Computed values

formula	symmetry	system	theory	remark	result	experimental value
ZrCo5NiGe6	#35	-1% (010) biaxial strain	r²SCAN	-	first-shell Ge bond distance (max.) 2.614 Å; strain perpendicular to the (010) plane 0.657 %	-
BaSrCaFeO6	#216	-	HSE	doubtful: it includes the strain energy of another functional's geometry	heat of formation -2.04 eV per atom	-
AlAsS2	#13	at a pressure of 1.5 GPa	r²SCAN	-	first-shell As bond distance (max.) 2.511 Å; relative volume change -1.836 %	-
BaGe2	#164	-	SG4	-	volume 26.7 Å³ per atom	BaGe2 (I41/amd): volume 27.93 Å³/atom (diffraction)